{"compound": "ordered Al0.5Ga0.5As (010)", "space_group": "#8", "system": "6.0 Å thick", "method": "HSE06@PBE", "EA [eV]": 4.24}
{"compound": "ordered In0.5Ga1.5O3", "space_group": "#8", "experiment": "In0.5Ga1.5O3 (alloy, monoclinic beta-Ga2O3 type (dominant), C2/m): band gap = 4.55 eV (film)", "method": "PBEsol", "theoretical energy gap [eV]": 1.44}
{"compound": "SrHfSe6", "system": "Hf_Sr^{0} in a sheet, 32 atoms/cell", "method": "r2SCAN", "remark": "doubtful", "vacuum work function [eV]": 4.89}
{"compound": "TaMoS4", "space_group": "#187", "system": "Cl_S (next to 3 Mo), doped with 25% chlorine", "method": "PBEsol", "DOS near EF (about ±0.4 eV) [states/eV per atom]": 0.696}
{"compound": "ordered Cs0.5K0.5Br (11-20)", "space_group": "#166", "system": "5.0 Å thick", "method": "PBE", "theoretical Eg^dir [eV]": 4.088}
{"compound": "ordered PtGe0.5Si0.5", "space_group": "#51", "system": "Sn_Ge, sublattice concentration 1/8", "method": "LDA", "remark": "doubtful", "DOS near EF (about ±0.4 eV) [states/eV per atom]": 0.215}
{"compound": "TaNbO5", "space_group": "#26", "method": "r2SCAN", "isotropic shear modulus μ (Hill approximation) [GPa]": 20.08, "E_Hill [GPa]": 46.57}
{"compound": "LaTi3Si4", "space_group": "#6", "system": "Sb_Si (site 3 of 4), doped with 25% antimony", "method": "PBEsol", "DOS near EF (about ±0.4 eV) [states/eV per atom]": 0.649}
{"compound": "ordered Hf0.5Zr0.5GeO4", "space_group": "#5", "system": "V_Ge^{0} (site 2 of 2), 24 atoms/cell", "method": "PBE", "net μ_spin per cell [μB]": 4, "largest local magnetic moment (spin contribution) [μB]": 0.823}
{"compound": "TaMoCN", "space_group": "#187", "system": "Cl_N, sublattice concentration 1/8", "method": "r2SCAN", "remark": "doubtful: it includes the strain energy of another functional's geometry", "energy of substitution [eV]": 0.53}
{"compound": "HfWTi2O8", "space_group": "#35", "system": "Hf_Ti^{0} (site 1 of 2), supercell size: 24 atoms, reference: pure elements", "method": "PBEsol", "remark": "doubtful", "formation energy [eV]": -0.49}
{"compound": "Fe4Co (001)", "space_group": "#139", "system": "7.1 Å thick", "method": "r2SCAN+rVV10", "magnetic moment per atom [μ_B/atom]": 2.75}